First-principles data

[harmonic phonons (r2SCAN+U, with PBEsol+U's Born charges)] Ba2V3O8(OH) [P21/m]: lowest optical phonon frequency at Γ from r2SCAN+U (negative if imaginary) = 13 cm⁻¹, max. phonon frequency at q = 0 (r2SCAN+U, without NAC) = 3301 cm⁻¹, minimum phonon frequency over cell-doubling q-points calculated with r2SCAN+U (negative values indicate imaginary modes) = -6 cm⁻¹, upper limit of the r²SCAN+U phonon spectrum = 3330 cm⁻¹
[r2SCAN+rVV10] Sr6GaN5 [P63/mcm]: maximum acousto-optic figure of merit M2 for longitudinal waves = 1.69 10⁻¹⁵ s³/kg, highest value of the Brillouin figure n⁷p²/(ρv) = 29.1 10⁻⁹ m² s/kg, orientation-averaged dn/dp = 1.78 10⁻³ per GPa, maximum stress-optic constant C = 7.91 per TPa
[r2SCAN] orthorhombic Ca₃Mg₄In₄ [Immm, no. 71]: ΔHf = -0.37 eV atom⁻¹
[derived from AMSET without the carriers' screening of phonons (r2SCAN's bands fitted to HSE06's, with spin-orbit coupling), and from the phonons' Boltzmann equation (r2SCAN)] monoclinic Ag₂ZnIn₂S₅ [Cm, no. 8]: figure of merit zT at 900 K and optimal hole doping, with κl scaled from its 300 K value = 0.73
[HSE06] tetragonal Ba₈P₅Br [I4̄, no. 82]: calculated minimum direct band gap = 1.76 eV
[Boltzmann equation in r2SCAN+rVV10, with Ba's mass set to 24.3] trigonal BaMg₅As₄ [P3̄m1, no. 164], temperature: 300, mass of: Ba, mass: 24.3: directionally averaged κL at 300 K from the r2SCAN phonon BTE with one element's mass altered = 1.84 W/(m K), maximum directional κL at 300 K from the r2SCAN phonon Boltzmann transport equation with one element's mass modified = 1.93 W/(m K), lowest directional κL at 300 K (r2SCAN, phonon BTE, mass of one element altered) = 1.65 W/(m K), ratio of κph along the most conductive direction to that along the least conductive at 300 K with one element assigned a different mass (Boltzmann transport, r²SCAN meta-GGA) = 1.17, r2SCAN BTE isotope-pure κph at T = 300 K, averaged over directions, with one element assigned a different mass = 1.86 W/(m K), mean phonon Γ/ω at 300 K (r2SCAN BTE, atomic mass of one species altered) = 3.42 %
[r2SCAN+rVV10] cubic cobalt triantimonide [Im3̄, no. 204]: Debye velocity vD = 3.26 km s⁻¹, maximum sound velocity over all directions = 5.20 km s⁻¹, minimum sound velocity over all directions = 2.75 km s⁻¹, polycrystalline specific acoustic impedance ρv_L = 37.8 MRayl, κ_min (Cahill, 300 K) = 0.69 W/(m K); vs experimental value: mean speed of sound = 2.93 km/s (pulse echo)
[r2SCAN+rVV10] monoclinic MgSbF₅ [P2₁/c, no. 14]: modulus of rigidity (G) = 30 GPa, Young's modulus = 75 GPa
[r2SCAN] Ba7Pt5 [C2/m]: bulk modulus B = 32 GPa
[r2SCAN] tetragonal CaGd₂Te₄ [I4̄2d, no. 122]: crystallographic density Dx = 6.74 g/cm^3, energy above the convex hull of competing phases = 70 meV/atom, cohesive energy per atom = 4.41 eV atom⁻¹
[phonons alone in r2SCAN, at 300 K] Dy3CuO [Cmcm]: electron mean free path λ at 300 K (r2SCAN, with any SOC correction) = 3.5 nm, electron-phonon resistivity ρe-ph at T = 300 K = 66.12 μΩ·cm
[r2SCAN] cubic V₃Fe₃C [Fd3̄m, no. 227], (110) facet: E_surf = 2.76 J m⁻²
[r2SCAN] rhombohedral RbSmS₂ [R3̄m, no. 166]: LTC in the direction of easiest heat flow at 300 K from the phonon Boltzmann equation at the r2SCAN level = 4.26 W/(m K)
[Boltzmann equation in r2SCAN] monoclinic Cu₂SiTe₃ [Cc, no. 9]: κL anisotropy (max/min) at 300 K from the r²SCAN phonon BTE = 1.02, r2SCAN BTE phonon thermal conductivity κph in the direction of poorest heat conduction at 300 K = 6.21 W/(m K), r2SCAN Boltzmann-equation mean phonon linewidth relative to frequency at 300 K = 1.32 %, Tr(κL)/3 at 300 K from DFT (r2SCAN) and the Boltzmann transport equation = 6.26 W/(m K)
[Kwant, on bands from HSE06 with spin-orbit coupling] tetragonal magnesium germanium phosphide [I4̄2d, no. 122]: peak tunnelling current density under forward bias = -5.5 log₁₀ of A/cm², zero-bias specific tunnel resistance = 3.7 log₁₀ of Ω cm², tunnelling current density under 0.3 V reverse bias = -2.74 log₁₀ of A/cm²
[G0W0 with the Bethe-Salpeter equation (from r2SCAN)] LaBN2 [P-1]: lowest zero-momentum exciton energy EX (G0W0/BSE) = 3.58 eV, calculated electron–hole binding energy counted in the optical gap E_opt = 0.25 eV
[r2SCAN+rVV10] monoclinic InAsSe [C2/m, no. 12], temperature: 300, grain: 20: LTC in the direction of easiest heat flow at 300 K from the phonon Boltzmann equation at the r2SCAN level = 8.20 W/(m K), average lattice thermal conductivity κL at 300 K without isotope scattering (Boltzmann transport equation, r2SCAN) = 4.39 W/(m K), r2SCAN BTE 4ph share of heat-carrying phonon scattering at T = 300 K = 10.3 %, phonon mean free path at 50% cumulative lattice thermal conductivity at 300 K (BTE, r2SCAN) = 33.1 nm, r2SCAN phonon thermal conductivity in the a direction at 300 K from Boltzmann transport theory = 3.79 W/(m K), component of the lattice thermal conductivity tensor along b at 300 K (DFT-r2SCAN, BTE) = 8.20 W/(m K)
[r2SCAN] tetragonal Th₂Tl₃ [P4/m, no. 83]: calculated band-gap energy = 0.00 eV
[r2SCANh] cubic Y₂ZnO₄ [Fd3̄m, no. 227] (remark: without LO-TO splitting): highest optical phonon frequency at Γ = 567 cm⁻¹
[r2SCAN] trigonal YPtBr [P3̄m1, no. 164]: ΔHf = -1.59 eV atom⁻¹
[r2SCAN] hexagonal LaAu₂Al₃ [P6/mmm, no. 191], (213̄0) facet: E_surf = 1.22 J m⁻²
[r2SCAN+rVV10] Cu2ZnSiTe2S2 [P1], temperature: 300: LTC in the direction of easiest heat flow at 300 K from the phonon Boltzmann equation at the r2SCAN level = 6.53 W/(m K), average lattice thermal conductivity κL at 300 K without isotope scattering (Boltzmann transport equation, r2SCAN) = 6.23 W/(m K), r2SCAN BTE 4ph share of heat-carrying phonon scattering at T = 300 K = 11.1 %, phonon mean free path at 50% cumulative lattice thermal conductivity at 300 K (BTE, r2SCAN) = 137.2 nm, r2SCAN phonon thermal conductivity in the a direction at 300 K from Boltzmann transport theory = 6.46 W/(m K), component of the lattice thermal conductivity tensor along b at 300 K (DFT-r2SCAN, BTE) = 6.27 W/(m K)
[HSE06+D3] triclinic TlTeSe₂ [P1̄, no. 2]: net magnetic moment μ = 0.00 μ_B/atom
[r2SCAN] orthorhombic Ba₃Ga₂Ge₂ [Immm, no. 71]: ΔHf = -0.68 eV atom⁻¹